DFT results

compound, space group, system, theory, volume per atom [A^3/atom], measured
CsSbI4, Cmmm, -, DFT (r2SCAN), 54.8, -
MnO, R-3m, -, DFT-PBE, 10.9, MnO (Fm-3m): volume = 10.98 Å³/atom (diffraction)
TlAlZr2O6, Amm2, -, DFT-PBE, 18.6, -
In3B2N5, R3m, -, DFT-PBE, 11.9, -
W2MoN3, P3m1, -1% biaxial strain in the (0001) plane, DFT-PBE, 11.7, -
Pb2ZrSnO6, P4mm, -, DFT-PBE, 14.6, -
Ge2C3, R-3m, -, GFN1-xTB (tight binding), 11.2, -
TiO2-II, -, -, DFT-PBE, 10.5, TiO2 (P42/mnm): volume = 10.41 Å³/atom (diffraction)
ReSSe, P63mc, external pressure of 3 GPa, rev-vdW-DF2, 17.6, -
Si, Ia-3, -, vdW-DF2, 20.2, volume = 18.26 Å³/atom (diffraction)
YSc2InN4, P2/m, -, PET-OMat-S (machine-learned potential), 12.7, -
K2Hg2BiSb, P-6m2, -, DFT-PBEsol, 35.2, -
zinc-blende HfC, F-43m, uniaxial [001] strain of +3%, PET-OMat-S+D3(BJ) (machine-learned potential), 15.7, -
Ta2FeB2, P4/mbm, -, DFT-PBE, 11.3, -
1T-SnSSe, -, uniaxial [11-20] strain of +3.6%, PBEsol+D3, 23.7, -
ZrTiPd2Sn2, P-4m2, external pressure of 4 GPa, DFT-PBEsol, 19.5, -
LaYTaNbO8, P2, +1.5% biaxial strain in the (001) plane, DFT-PBE, 13.5, -
cubic double perovskite Sr2GaSbO6, -, "biaxial ε_∥ = +1%, (110) plane", DFT-PBEsol, 12.4, -
Li3Ag3Sn2, R3m, uniaxial [1-100] strain of -1%, DFT (r2SCAN), 17.8, -
SnZnSe2, R-3m, -, DFT-PBEsol, 22.1, -
TiIn, P4/mmm, -, rSCAN, 18.8, -
CdScInO4, R3m, uniaxial [0001] strain of +3%, DFT-PBE, 14.4, -
Co2SO4F2, C2/c, -, PBE+U, 11.0, -
BiAlO3, R3m, "biaxial ε_∥ = +1.2%, (0001) plane", revPBE, 12.2, -